1. MgCd$_4$Se$_5$ (space group I$\bar{4}$m2): PBE+D3(BJ) (remark: doubtful: it includes the strain energy of another functional's geometry) E$_f$ -0.67 eV per atom
2. (11$\bar{2}$0) NbVCO surface (space group R3m), 9.1 Å film: DFT-PBEsol density of electronic states g(E) within roughly 0.2 eV on either side of the Fermi level 0.625 states/eV per atom
3. HfSnO4 (space group Cmmm), (010) surface, 13.8 Å film: HSE06@PBE CBM depth below vacuum 5.21 eV
4. Mg$_2$CdZnO$_4$ (space group R3m): MACE-MPA-0+D3(BJ) (machine-learned potential) second-order elastic constant C$_{44}$ 68.19 GPa
5. (11$\bar{2}$0) LiFeO$_2$ surface (space group R$\bar{3}$m), 8.4 Å film: DFT-r2SCAN (remark: doubtful) electron work function 4.22 eV
6. Pt2Si (space group I4/mmm): DFT-PBE V/N 15.8 A^3/atom [observed: volume 15.49 Å³/atom (diffraction)]
7. c-Si, substitutional boron, 1 in 32: DFT-PBEsol substitution energy E$_{sub}$ 0.59 eV
8. Sn$_3$Si (space group P$\bar{4}$m2): PET-MAD-S 1.6 (machine-learned potential) Hill-averaged shear modulus G$_H$ 22.94 GPa, Hill-averaged Young's modulus 59.21 GPa, enthalpy of mixing ΔH$_{mix}$ with respect to pure Fd$\bar{3}$m silicon and Fd$\bar{3}$m tin 116.3 meV atom⁻¹, Poisson's ratio ν$_H$ in the Hill approximation 0.290, polycrystalline longitudinal sound velocity 3.899 km/s, polycrystalline transverse sound velocity 2.120 km/s
9. BeTa2 (space group I4/mcm), (101) surface, 7.5 Å film: DFT-PBEsol electron work function 4.13 eV
10. (11$\bar{2}$0) Al$_3$As$_2$Sb surface (space group P3m1), 6.2 Å film: HSE06@PBE CBM depth below vacuum 4.82 eV
11. BaCuB2O5 (space group C2), neutral O interstitial, 27-atom cell: optB88-vdW total magnetization of the cell 0.996 Bohr magnetons, maximum spin magnetic moment on a single atom 0.421 Bohr magnetons
12. Mg$_4$ZnCd$_3$Te$_8$ (space group R3m): DFT-PBEsol E$_f$ -0.60 eV per atom
13. (001) rock-salt KI surface, 18.0 Å film: PW91 (remark: doubtful: it includes the strain energy of another functional's geometry) surface energy σ 0.08 J m-2 [observed: surface energy 0.139 J/m² ((001) face, extrapolated to 0 K, cleavage or contact angle)]
14. PtSn4 (space group Ccce): DFT-PBE E$_f$ -0.28 eV per atom
15. (11$\bar{2}$0) VSiC$_2$ surface (space group R3m), 4.6 Å film: PET-OMAD-S (machine-learned potential) surface energy σ 2.28 J m-2
16. Sb2SSeTe (space group Pm): PBE+D3(BJ) Hill-averaged shear modulus G$_H$ 22.08 GPa, Hill-averaged Young's modulus 54.52 GPa, Poisson's ratio ν$_H$ in the Hill approximation 0.234
17. Ba2Pd4BiAs3 (space group I4mm): DFT-r2SCAN E$_f$ -0.77 eV per atom
18. Ca2FeO3Cl (space group P4/nmm), sheet, 1 layer: PBE+D3(BJ) magnetic moment per atom 0.60 μB/atom
19. AlTaO$_4$ (space group Cmc2$_1$): LAK (remark: doubtful: it includes the strain energy of another functional's geometry) E$_f$ -3.04 eV per atom
20. (100) BaCoNiAs$_2$ surface (space group I$\bar{4}$m2), 5.9 Å film: DFT-PBEsol density of electronic states g(E) within roughly 0.2 eV on either side of the Fermi level 0.595 states/eV per atom
21. Hf$_2$ZrC$_2$N (space group P2/m): DFT-r2SCAN (remark: doubtful: it includes the strain energy of another functional's geometry) E$_f$ -1.49 eV per atom
22. (11$\bar{2}$0) Hg$_2$SeTe surface (space group R3m), 6.9 Å film: PET-MAD-S 1.6+D3(BJ) (machine-learned potential) surface energy σ 0.32 J m-2
23. orthorhombic GeSe, ultrathin sheet, 3 layers: DFT (LDA) cleavage energy E$_{cl}$ 0.46 J m-2
24. Pd$_2$Si (space group I4/mmm), neutral silicon-on-palladium antisite, under +1.5% of biaxial strain in the (001) plane, 24-atom cell, Si-rich: PET-OMat-S (machine-learned potential) E$_f$ 0.91 eV